First-principles data

r²SCAN run on Ir2CoZn, (110) film, about 8 Å thick, with Fe for the outermost Co finished: total magnetic moment per atom = 0.70 μB/atom
PBEsol+DMFT run on monoclinic Co1 Ni2 Ru3 in #8 finished: maximum long-time d-shell magnetic moment in the paramagnetic phase = 0.360 Bohr magnetons, largest instantaneous d-electron local moment = 1.575 Bohr magnetons, quasiparticle mass renormalization = 1.464
vdW-DF2 run on orthorhombic Cd4 La1 Li1 in #51 (remark: doubtful: it includes the strain energy of another functional's geometry) finished: formation energy = -0.25 eV per atom
PBEsol run on B20 RuGe, Os_Ru center, 1/16 substitution finished: ΔE_sub = 0.74 eV
DD-r²SCANH run on rhombohedral Ga1 In1 O4 Zn1 in #160, Re_In center, 1/4 substitution (remark: doubtful: the moment doesn't fit the electron count, so bands are partly filled on this k-mesh) finished: calculated widest DOS gap near the Fermi level EF = 1.257 eV, calculated energy of the lowest unoccupied state relative to the highest occupied state = 0.000 eV, net spin magnetization integrated over the cell = 2.5 Bohr magnetons, highest spin magnetic moment among all atomic sites = 2.399 Bohr magnetons; vs observed: undoped Ga1 In1 O4 Zn1 (R-3m): band gap = 3.27 eV (powder, optical gap)
HSE06 run on orthorhombic Cl1 H1 Mn1 O1 in #36, Fe_Mn center, 1/8 substitution finished: calculated widest DOS gap near the Fermi level EF = 3.718 eV, calculated energy of the lowest unoccupied state relative to the highest occupied state = 3.718 eV, net spin magnetization integrated over the cell = 1 Bohr magnetons, highest spin magnetic moment among all atomic sites = 4.442 Bohr magnetons
WC run on rhombohedral ordered In0.5Ga0.5P in #166, (11-20) surface plane, film 9.9 angstroms in thickness (remark: doubtful: it includes the strain energy of another functional's geometry) finished: E_surf = 0.74 J/m^2
r²SCAN run on Sc3Se2S2 in C2/m, (001) surface, 12.8 Å film finished: work function = 4.26 eV
PET-OMat-S (machine-learned potential) run on monoclinic Ge2 Si2 Y3 in #12 finished: formation energy = -0.76 eV per atom
HSE06 run on tetragonal Bi1 In2 Sb1 in #122, v_Bi^{0} center, 32-site supercell finished: calculated energy of the lowest unoccupied state relative to the highest occupied state = 0.000 eV
PBEsol run on alpha2-Ti3Al (remark: doubtful: it includes the strain energy of another functional's geometry) finished: formation energy = -0.29 eV per atom; vs observed: formation enthalpy = -101.2 kJ/mol (from fcc Al and alpha-Ti)
PET-MAD-S 1.6+D3(BJ) (machine-learned potential) run on H3SBr in R3m (remark: doubtful: it relaxed to a cell whose proportions differ from the given one's by over 8%) finished: G_Hill = 8.42 GPa, polycrystalline Young's modulus (Hill) = 21.44 GPa, second-order elastic constant C11 = 36.57 GPa, second-order elastic constant C12 = 11.54 GPa, second-order elastic constant C13 = 12.73 GPa, second-order elastic constant C33 = 13.82 GPa